Calculated properties

PBEsol gives Cu2Ga2SeTe3 [C2] (remark: doubtful: the gap is so narrow that the bands may be inverted) a mean electron effective mass of 0.03 m_e.
optB88-vdW gives BaSr2Ca3 [P4/mmm] a density of states within about 0.4 eV of the Fermi level of 1.316 states/eV per atom.
PBEsol predicts that K3BrI2 [P-3m1] has a formation energy of -1.7 eV/atom.
HSE06 gives FeCu2Ga4 [I4/mmm] (under biaxial strain of -3% in the (100) plane) a calculated band gap of 0.0 eV.
PBEsol predicts that Ga6NP2As3 [P3m1] (remark: without LO-TO splitting) has a highest zone-center phonon frequency of 573 cm-1.
r2SCAN gives ZrGe [Cmcm] a formation energy of -0.9 eV/atom.
PBEsol gives Na2CdSiSe2Te2 [C2] a formation energy of -0.6 eV/atom.
HSE06 gives NbAgIn2 [P4/mmm] an elastic constant C13 of 84.78 GPa, an elastic constant C33 of 177.3 GPa, an elastic constant C44 of 58.01 GPa, a Poisson's ratio (Hill average) of 0.289, a longitudinal speed of sound in a polycrystal of 4.523 km/s and a transverse speed of sound in a polycrystal of 2.464 km/s.
LDA+SOC gives MnCo3 [Pm-3m] a net magnetic moment of 1.2 μB/atom. When Co0.75Mn0.25 (alloy, Fm-3m) is measured, the saturation moment per atom is 0.5 μB (magnetisation).
HSE06 gives YNiZnSi2 [I-4m2] a formation energy of -0.7 eV/atom.
r2SCAN predicts that ZnGeP2 [P-4m2] has a lattice constant a of 3.806 Å, a lattice constant c of 5.483 Å, a density of 4.180 g/cm³ and a mean distance to the nearest neighbour of 2.341 Å. When ZnGeP2 (chalcopyrite, I-42d) is measured, the density is 4.17 g/cm³.
HISS gives Ti2ZnN [P63/mmc] (under biaxial strain of +2% in the (0001) plane) a volume of 13 Å³/atom.
r2SCAN gives CaAs2N4 [Cc] a highest zone-centre vibration of the computed cell of 1002 cm⁻¹.
PBEsol predicts that GeSiO4 [I-4] (remark: without LO-TO splitting) has a highest zone-center phonon frequency of 997 cm-1.
r²SCAN+SOC predicts that PdCu4 [I4/m] ([001] axis strained uniaxially by +0.75%) has a density of states within about 0.2 eV of the Fermi level of 0.308 states/eV per atom, an energy relative to the unstrained cell of 0.167 meV/atom and a uniaxial stress, positive in tension of 0.585 GPa.
PET-OMAD-S (machine-learned potential) gives Hf2W3 [R-3m] (cell parameters taken from Ti2W3) (remark: without LO-TO splitting) a highest zone-center phonon frequency of 210 cm-1.